{"formula": "Sc2O3", "sg": "R-3c", "case": "(0001)-oriented surface, 9.6 Å slab", "xc": "PBE", "average nearest-neighbour interatomic distance [Å]": 2.032, "film thickness (nucleus to nucleus) [Å]": 7.085, "shortest interatomic distance [Å]": 1.952}
{"formula": "NbTaK2O6", "sg": "Fm-3m", "xc": "MACE-MPA-0+D3(BJ) (machine-learned potential)", "cell volume per atom [A^3/atom]": 13.0}
{"formula": "α-GeSe", "sg": "Pnma", "case": "sheet, 1 ML", "expt.": "GeSe (Pnma): smallest direct gap 1.52 eV (nanostructure, 4 layers, diffuse reflectance)", "xc": "HSE06", "calculated Eg^dir [eV]": 1.544}
{"formula": "ZnMg3O4", "sg": "Pmmm", "xc": "HSE06", "calculated electronic band gap [eV]": 4.85}